* monoclinic Li2TeO3 (lithium tellurite) (Cc), biaxially strained by +0.5% in the (100) plane: PBE0@PBE theoretical smallest direct gap 4.916 eV
* Bi3PO7 (P-1): mBJ theoretical smallest direct gap 3.194 eV
* stishovite (silicon(IV) oxide) (P4_2/mnm), applied [001]–[100] shear of +1.2%: RPBE theoretical smallest direct gap 5.103 eV; vs measured: unstrained SiO2 (P42/mnm): optical gap 8.75 eV (single crystal, 290 K, optical absorption threshold)
* rock-salt BaO (Fm-3m), at 2 GPa: DFT (PBEsol) theoretical smallest direct gap 1.758 eV; vs measured: BaO (NaCl type, Fm-3m) at ambient pressure: smallest direct gap 3.98 eV (single crystal, 2 K, direct gap at X point)
* matlockite-type BaFCl (P4/nmm): DFT (PBEsol) theoretical smallest direct gap 5.731 eV
* monoclinic Y3Sc2Al3N8 (Cm): DFT (PBEsol) theoretical smallest direct gap 1.342 eV
* RbZn2BO3Br2 (R32): HSE06@PBE theoretical smallest direct gap 5.374 eV; vs measured: optical gap 5.79 eV (UV absorption edge)
* A-type yttrium sesquioxide, applied [11-20]–[0001] shear of +1.5%: DFT (PBE) theoretical smallest direct gap 4.679 eV; vs measured: unstrained Y2O3 (Ia-3): band gap 5.6 eV (approximate)
* tetragonal ordered Si0.5Ge2.5N4 (I-4), biaxially strained by -0.75% in the (001) plane: PBE0 theoretical smallest direct gap 4.545 eV
* rhombohedral NaLiTa2O6 (R3): HSE06@PBE theoretical smallest direct gap 6.482 eV
* Sc2Ge2Se5, sheet: hybrid DFT (HSE06) theoretical smallest direct gap 1.222 eV
* hexagonal ordered Ge0.5Si0.5O2 (P6_3), pressure: 12 GPa: GW (G0W0@PBE) theoretical smallest direct gap 7.704 eV